Compound	Symmetry	Case	Functional	Result	measured
ordered NiGe0.125Si0.875	Pm, no. 6	-1.5% biaxial strain in the (100) plane	DFT-r2SCAN	lattice constant a 5.244 Å; lattice constant b 3.278 Å; lattice constant c 11.05 Å; density 6.460 g/cm³; mean distance to the nearest neighbour 2.268 Å; shortest distance from Ni to its first shell of neighbours 2.256 Å	-
B2 YAu	Pm-3m	-	DFT-PBEsol	lattice constant a 3.550 Å; density 10.61 g/cm³; mean distance to the nearest neighbour 3.074 Å	a = 3.559 Å (diffraction)
NiAs-type platinum monobismuthide	-	-	DFT-PBE	lattice constant a 4.431 Å; lattice constant c 5.565 Å; density 14.18 g/cm³; mean distance to the nearest neighbour 2.847 Å	a = 4.315, c = 5.49 Å (NiAs type)
HfSnTe2Se2	C2	-	DFT-r2SCAN	lattice constant a 8.869 Å; lattice constant b 11.15 Å; lattice constant c 6.220 Å; density 5.346 g/cm³; mean distance to the nearest neighbour 2.599 Å; β of the conventional cell 134.2 °	-
Si3C2Ge	Cmc21	at 16 GPa	DFT-PBEsol	lattice constant a 2.938 Å; lattice constant b 19.67 Å; lattice constant c 4.944 Å; density 4.206 g/cm³; mean distance to the nearest neighbour 1.924 Å; shortest distance from C to its first shell of neighbours 1.824 Å	-
ordered MoTa0.5Nb0.5O4	Cmm2, no. 35	-	DFT (LDA)	lattice constant a 6.874 Å; lattice constant b 6.888 Å; lattice constant c 5.624 Å; density 7.405 g/cm³; mean distance to the nearest neighbour 1.975 Å; shortest distance from O to its first shell of neighbours 1.925 Å	-
cubic strontium titanium trioxide	-	-3% uniaxial strain along [111]	DFT-PBE	lattice constant a 3.922 Å; density 5.057 g/cm³; mean distance to the nearest neighbour 2.116 Å; shortest distance from O to its first shell of neighbours 1.961 Å; longest distance from O to its first shell of neighbours 1.961 Å; mean transverse strain 0.731 %	unstrained SrTiO3 (perovskite, Pm-3m): a = 3.905 Å (298 K); unstrained SrTiO3 (perovskite, cubic, Pm-3m): density 5.116 g/cm³ (298 K, X-ray)
SnNbBa2O6	P4/mmm, no. 123	+1.6% biaxial strain in the (110) plane	DFT-PBE	lattice constant a 4.207 Å; lattice constant c 8.580 Å; density 6.370 g/cm³; mean distance to the nearest neighbour 2.231 Å; shortest distance from Ba to its first shell of neighbours 2.942 Å; longest distance from Ba to its first shell of neighbours 3.018 Å	-
yttrium monoaluminate	R-3c, no. 167	-	DFT-PBE	lattice constant a 5.305 Å; lattice constant c 12.75 Å; density 5.254 g/cm³; mean distance to the nearest neighbour 1.975 Å; shortest distance from Y to its first shell of neighbours 2.246 Å; longest distance from Y to its first shell of neighbours 2.246 Å	YAlO3 (perovskite, Pnma): density 5.37 g/cm³ (single crystal)
IrMoO6	P4/mmm, no. 123	at 20 GPa	DFT-PBE	lattice constant a 3.693 Å; lattice constant c 7.399 Å; density 6.320 g/cm³; mean distance to the nearest neighbour 1.844 Å; shortest distance from Mo to its first shell of neighbours 1.840 Å; longest distance from Mo to its first shell of neighbours 1.847 Å	-
AlTaO4	P-4m2	at 12 GPa	DFT-PBE	lattice constant a 3.369 Å; lattice constant c 5.040 Å; density 7.894 g/cm³; mean distance to the nearest neighbour 1.907 Å; shortest distance from O to its first shell of neighbours 1.903 Å; longest distance from O to its first shell of neighbours 1.910 Å	AlTaO4 (alumotantite, Pbcn) at ambient pressure: density 7.47 g/cm³
ordered Hf0.5Ti0.5NbO4	Cmm2, no. 35	-	DFT-PBEsol	lattice constant a 6.731 Å; lattice constant b 6.736 Å; lattice constant c 6.126 Å; density 6.458 g/cm³; mean distance to the nearest neighbour 2.013 Å	-
CdTeMoO6	-	atomically thin sheet	DFT-r2SCAN	lattice constant a 5.278 Å; mean distance to the nearest neighbour 1.864 Å; height between the outermost atoms 7.816 Å	-
ordered Sn0.5Si0.5O2	P2_1, no. 4	at 2.5 GPa	DFT-PBEsol	lattice constant a 4.113 Å; lattice constant b 4.119 Å; lattice constant c 8.531 Å; density 4.844 g/cm³; mean distance to the nearest neighbour 1.774 Å; shortest distance from Si to its first shell of neighbours 1.636 Å	-
Mn5LaSr4O13	Pm, no. 6	-	PBE+U	lattice constant a 8.793 Å; lattice constant b 3.882 Å; lattice constant c 8.830 Å; β of the conventional cell 90.20 °	-
TaNbP2	C2	+1% biaxial strain in the (010) plane	DFT-PBE	lattice constant a 4.775 Å; lattice constant b 11.31 Å; lattice constant c 7.545 Å; density 8.650 g/cm³; mean distance to the nearest neighbour 2.542 Å; shortest distance from Nb to its first shell of neighbours 2.541 Å	-